Simulation summary

* zeta′-Au<sub>5</sub>Sn: HSE12 volume 18 Å³/atom; vs measured: volume 17.88 Å³/atom (diffraction)
* rhombohedral TaNb<sub>4</sub> [#166]: HSE06 volume 18 Å³/atom
* tetragonal In<sub>2</sub>Ga<sub>2</sub>AlSb<sub>5</sub> [#119]: GGA-PBEsol volume 31 Å³/atom
* monoclinic Fr<sub>6</sub>H<sub>2</sub>BrCl<sub>3</sub> [#8]: HSE06 volume 44 Å³/atom
* trigonal W<sub>2</sub>SnMoS<sub>8</sub> [#156]: rVV10 volume 20 Å³/atom
* tetragonal RuAl [#123]: r²SCAN volume 13 Å³/atom; vs measured: RuAl (Pm-3m): volume 13.39 Å³/atom (diffraction)
* monoclinic AlGa<sub>2</sub>P<sub>2</sub>Sb [#8], -2% biaxial strain in the (100) plane: AM05 volume 22 Å³/atom
* monoclinic MgBeZn<sub>4</sub>Se<sub>2</sub>Te<sub>4</sub> [#8]: PET-OMAD-S+D3(BJ) (machine-learned potential) volume 25 Å³/atom
* monoclinic Y<sub>4</sub>Ge<sub>2</sub>Br<sub>3</sub>Cl [#8]: rev-vdW-DF2 volume 28 Å³/atom
* tetragonal Mg<sub>2</sub>CdZnSe<sub>4</sub> [#115], +1% biaxial strain in the (110) plane: MACE-MPA-0 (machine-learned potential) volume 27 Å³/atom
* tetragonal Y<sub>3</sub>TiRu<sub>4</sub> [#123]: r²SCAN volume 18 Å³/atom
* tetragonal Ti<sub>4</sub>Al [#87]: HSE06 volume 17 Å³/atom
* IrIn2 [I4/mcm]: LDA volume 19 Å³/atom
* CaZnGeS4 [I-4]: mBEEF volume 23 Å³/atom
* Ta3Ni2 [I4/mmm]: GGA-PBEsol volume 15 Å³/atom
* cubic RuIrGa<sub>2</sub> [#225]: r²SCAN volume 14 Å³/atom
* orthorhombic SrO<sub>2</sub> [#63]: PET-OMat-S (machine-learned potential) volume 18 Å³/atom; vs measured: SrO2 (I4/mmm): volume 13.76 Å³/atom (diffraction)
* tetragonal Hf<sub>2</sub>ZnIn [#123]: PET-OMAD-S (machine-learned potential) volume 19 Å³/atom
* L12 NbZn<sub>3</sub>: PET-OMat-S (machine-learned potential) volume 15 Å³/atom; vs measured: volume 15.22 Å³/atom (diffraction)
* InGa3N3As [P3m1]: PET-OMAD-S (machine-learned potential) volume 15 Å³/atom
* Al4PAsSb2 [R3m]: PET-OMAD-S (machine-learned potential) volume 25 Å³/atom
* monoclinic Au<sub>2</sub>Ga<sub>2</sub>Se<sub>3</sub>S [#8]: GGA-PBEsol volume 25 Å³/atom
* tetragonal TaAgAl [#129]: optB86b-vdW volume 17 Å³/atom
* MgHgSn2As3P [P1], +2.25% biaxial strain in the (001) plane: PET-OMat-S (machine-learned potential) volume 29 Å³/atom